Simulation summary

| compound | symmetry | system | experimental value | method | remark | result |
|---|---|---|---|---|---|---|
| Sc1 Si4 V1 (110) | F222, no. 22 | 6.3-Å-thick slab | - | DFT-PBE | - | work function Φ 4.12 eV |
| WMo3S8 | Pmm2 | neutral W-on-Mo antisite (site 1 of 3), 24-atom cell | - | PBE+D3(BJ) | - | average nearest-neighbor outward relaxation at the defect site 0.002 angstrom; greatest distance moved by any host atom 0.005 angstrom |
| Al1 As1 (110) | - | 14.1-Å-thick slab | bulk Al1 As1 (F-43m): smallest direct gap = 3.13 eV (Gamma-Gamma) | PBE+D3 | - | theoretical smallest direct gap 1.385 eV |
| C1 Hf1 N1 Nb1 | R3m, no. 160 | neutral vacant Nb site, 28-atom supercell, referenced to the pure elements | - | PW91 | doubtful: it includes the strain energy of another functional's geometry | ΔE_f 3.02 eV |
| As1 Ga1 In1 Sb1 (100) | Pmm2, no. 25 | 10.9-Å-thick slab | - | DFT (LDA) | - | theoretical smallest direct gap 0.336 eV |
| AuCd-type MoIr (100) | - | 13.4-Å-thick slab | - | DFT-PBE | - | work function Φ 4.77 eV |
| Al1 Ga1 O3 | R3c, no. 161 | - | Al1 Ga1 O3 (alloy, R-3c): band gap = 6.45 eV (film, XPS energy-loss onset) | PBE0@PBE | - | theoretical largest gap near E_F 6.062 eV; theoretical ε(lowest unoccupied) − ε(highest occupied) 6.062 eV |
| bridgmanite (MgSiO₃) | - | (100)-oriented surface, 9.9-Å-thick slab | bulk MgSiO3 (enstatite, Pbca): band gap = 8.8 eV (300 K, normal-incidence specular reflectance) | DFT-PBEsol | - | theoretical bandgap 3.47 eV |
| GeP | - | sheet | - | DFT (LDA) | - | a-axis length 3.581 angstrom; b-axis lattice constant 20.96 angstrom; thickness excluding van der Waals radii 4.901 angstrom |
| Cu | Fm-3m | (111) surface, 4.2 Å film | Cu (Fm-3m): mean surface energy = 1.725 J/m² (crystal-vapour) | revPBE | doubtful: it includes the strain energy of another functional's geometry | specific surface energy 1.13 J/m^2 |
| Si2 Ti1 V1 | Cmmm, no. 65 | Hf replacing vanadium, substituted fraction x = 1/8 | - | MACE-MPA-0 (machine-learned potential) | - | energy of substitution -0.20 eV |
| L11 CoPt (101̄0) | - | 5.5-Å-thick slab | - | DFT-PBE | - | work function Φ 5.02 eV |
| 1T-HfSe₂ | P3̄m1, no. 164 | - | band gap = 1.0 eV (295 K, scanning tunnelling spectroscopy) | r²SCAN+rVV10 | - | theoretical bandgap 0.79 eV |
| Co1 Cu1 Ni1 (100) | I4mm, no. 107 | 3.7-Å-thick slab | - | EAM (force field) | - | specific surface energy 2.04 J/m^2 |
| Ba4 O8 Pb1 Sn1 | Cmmm, no. 65 | - | - | DFT-PBE | - | formation energy per atom -2.19 eV/atom |
| B2O3 | R-3c | sheet, 1 layer | bulk B2O3 (amorphous): optical gap = 7.2 eV (UV absorption edge) | HSE06@PBE | - | theoretical bandgap 7.59 eV |
| ZrMoS4 | P-6m2 | neutral S-on-Mo antisite, 24-atom cell, from the pure elements | - | DFT-PBE | doubtful: it includes the strain energy of another functional's geometry | ΔE_f 4.97 eV |
| FeB-type HfSi | Pnma, no. 62 | Nb replacing Hf, substituted fraction x = 1/16 | - | DFT-r2SCAN | - | density of states N(E) averaged over approximately E_F ± 0.4 eV 0.267 states/eV per atom |
| gamma-TiCu | P4/nmm | (001) surface, 11.7 Å film | - | DFT-PBE | - | work function Φ 4.19 eV |
| Al2 As1 P1 (112̄0) | R3m, no. 160 | 9.9-Å-thick slab | - | DFT-PBE | - | specific surface energy 0.80 J/m^2 |
| ThCu2Si2 | P4/nmm | (100) surface, 4.1 Å film | - | DFT-r2SCAN | - | avg. NN distance r_NN 2.452 angstrom; height difference between the highest and lowest nuclei in the film 2.655 angstrom; minimum nearest-neighbour distance 2.310 angstrom |
| C1 N2 Ta1 W2 (010) | Amm2, no. 38 | 8.8-Å-thick slab | - | r²SCAN+rVV10 | - | work function Φ 4.84 eV |
| Mg2Zn2S3Se | P3m1 | (11-20) surface, 7.9 Å film | - | optB88-vdW | doubtful: it includes the strain energy of another functional's geometry | specific surface energy 0.66 J/m^2 |
| Mo1 P1 (101̄0) | P6₃/mmc, no. 194 | 11.1-Å-thick slab | - | DFT-PBEsol | - | density of states N(E) averaged over approximately E_F ± 0.2 eV 0.521 states/eV per atom |